Simulation summary

- orthorhombic MgSiAs₂O₈ (space group Amm2), ε_[010] = -2%, uniaxial: HSE06@PBE computed min. direct gap 4.416 eV
- wurtzite CdSe, uniaxial ε_[0001] = +2%, ε_⊥ = 0: PBEsol0 computed min. direct gap 1.832 eV [experiment: unstrained CdSe (hexagonal, P63mc): band gap 1.7 eV]
- trigonal Cd₃Hg₂ZnTe₆ (space group P3m1): HSE06 hybrid DFT computed min. direct gap 0.818 eV
- trigonal ordered In₀.₅Ga₀.₅N (space group P3m1): r2SCAN meta-GGA computed min. direct gap 0.660 eV [experiment: In0.5Ga0.5N (alloy, wurtzite, P63mc): band gap 1.75 eV (film, 295 K, optical absorption)]
- half-Heusler TiPtSn, (001) biaxial strain, ε = -3%: GW (G0W0 from PBE) computed min. direct gap 1.825 eV
- rhombohedral LiNbCl₆ (space group R3̄), ε_[0001] = -0.8%, uniaxial: DFT-LDA computed min. direct gap 2.041 eV
- tetragonal ScNbO₄ (space group P4̄m2), at a pressure of 6 GPa: HSE06 hybrid DFT computed min. direct gap 3.666 eV [experiment: ScNbO4 (monoclinic wolframite-type, P2/c) at ambient pressure: band gap 4.8 eV (powder, UV-vis diffuse reflectance)]
- orthorhombic WMo₃Se₂Te₆ (space group Imm2): PBE0 computed min. direct gap 1.696 eV
- wurtzite InP (space group P63mc), +1.2% uniaxial strain along [0001]: GW (G0W0 from LDA) computed min. direct gap 1.182 eV [experiment: InP (P63mc): band gap 1.42 eV (nanostructure, 300 K, photoluminescence)]
- trigonal ordered ZnS₀.₅Se₀.₅ (space group P3m1): PBEsol+D3(BJ) computed min. direct gap 1.577 eV
- tetragonal MgScGaC₂ (space group P4̄m2): HSEsol (remark: doubtful: the step to a band edge, which was taken from another method's bands, may not hold here) computed min. direct gap 1.195 eV
- monoclinic Y₆ScInN₈ (space group C2/m), +2% biaxial strain parallel to (001), zero out-of-plane strain: DFT (PBEsol) computed min. direct gap 0.666 eV
- orthorhombic In₂AlGaO₆ (space group Imm2): PBE0@PBE computed min. direct gap 4.473 eV
- HfSnS2Se2 (space group P3m1), +3% biaxial strain in the (0001) plane: GW (G0W0 from PBE) computed min. direct gap 1.963 eV
- α-LiGaO₂, ε_[0001] = -0.5%, uniaxial: WC computed min. direct gap 4.178 eV [experiment: unstrained LiGaO2 (Pna21): band gap 5.2 eV]
- monoclinic ordered W₀.₂₅Mo₀.₇₅O₃ (space group Pm), (001) biaxial strain, ε = +2.4%: rev-vdW-DF2 computed min. direct gap 2.571 eV
- HfSe2 (space group P21/c), +1% biaxial strain in the (100) plane: HSE06@PBE computed min. direct gap 1.770 eV [experiment: unstrained HfSe2 (1T, P-3m1): smallest direct gap 2.02 eV (reflectivity)]
- monoclinic ordered Mg₀.₃₇₅Zn₀.₆₂₅O (space group Pm), Pm site ordering, fraction of unlike pairs = 46%: HSE06@PBE computed min. direct gap 3.354 eV
- GaSbTe₃, 2D sheet: HSE06@PBE computed min. direct gap 0.789 eV
- trigonal ordered CdS₀.₅Se₀.₅ (space group P3m1): PBE0@PBE computed min. direct gap 2.333 eV
- rhombohedral NaYAsBr (space group R3m), at a pressure of 8 GPa: GW (G0W0 from PBE) computed min. direct gap 2.598 eV
- Ag2BaMgP2O8 (space group P-3m1): HSE06@PBE computed min. direct gap 4.792 eV
- tetragonal Bi₂OSCl₂ (space group P4̄m2): HSE03 computed min. direct gap 2.193 eV
- monoclinic ordered AlP₀.₈₇₅As₀.₁₂₅ (space group Cm), (010) biaxial strain, ε = +2%: HSE06@PBE computed min. direct gap 1.074 eV